Q: What does SCAN give for B2 RuGa (Pm-3m, no. 221)?
A: The V/N is 13.3 Å3/atom.
Measurements on it find a volume of 13.64 Å³/atom (diffraction).

Task: estimate the LDA result for Cd3SeTe2 (P3m1, no. 156) (-3.6% uniaxial strain along [0001]).
Answer: E_strain 7.212 meV per atom and tension-positive uniaxial stress -1.931 GPa